Simulation summary

When CoO(OH) (space group R3m) is calculated with r²SCAN+U, the volumetric mass density is 4.96 g cm⁻³ and the ΔE vs. competing phases is -20 meV per atom. In the lab, CoO(OH) (R-3m) shows a density of 4.6 g/cm³.
When BiBrLu4O4 (space group Imma) is calculated with r2SCAN meta-GGA, the total magnetic moment per atom is 0.00 μB/atom.
When cubic Na3PSe4 is calculated with r²SCAN+rVV10, the total magnetic moment per atom is 0.00 μB/atom.
We ran r2SCAN meta-GGA on zincblende GaN (space group F-43m) and found that its enthalpy of formation is -0.65 eV atom⁻¹. Experimentally, GaN (P63mc) has a formation enthalpy of -37.7 kcal/mol (N2 equilibrium pressure).
We ran HSEsol on potassium gold sulfide (KAu3S2) (space group R-3m) and found that its computed minimum direct energy gap is 2.39 eV and its volumetric mass density is 5.92 g cm⁻³.
When iron vanadium oxide (Fe2VO5) (space group Cc) is calculated with r²SCAN+U, the total magnetic moment per atom is 0.00 μB/atom.
When intermetallic LaLuPt2 (space group Cmcm) is calculated with r2SCAN meta-GGA, the volumetric mass density is 13.05 g cm⁻³, the ΔE vs. competing phases is 40 meV per atom, the cohesive energy per atom is 6.19 eV atom⁻¹ and the D(E_F) is 0.46 per eV per atom.
When βI-CoLi2O4Si is calculated with r²SCAN+U, the computed minimum direct energy gap is 4.06 eV.
We ran r2SCAN meta-GGA on cesium silver fluoride (CsAgF4) (space group I4/mcm) and found that its volumetric mass density is 4.24 g cm⁻³ and its cohesive energy per atom is 3.08 eV atom⁻¹.
We ran r²SCAN+rVV10 on BaCu2GeS4 (space group I222) and found that its mean atomic volume is 22.4 A^3/atom. Measurements on BaCu2GeS4 (P31) find a volume of 21.65 Å³/atom (diffraction).
When osmium gallium boride (Os6GaB3) (space group P-6m2) (spin-unpolarized) is calculated with r2SCAN meta-GGA, the enthalpy of formation is -0.13 eV atom⁻¹.
We ran r2SCAN meta-GGA on GeO3Sn (space group R-3) and found that its mean atomic volume is 15.4 A^3/atom.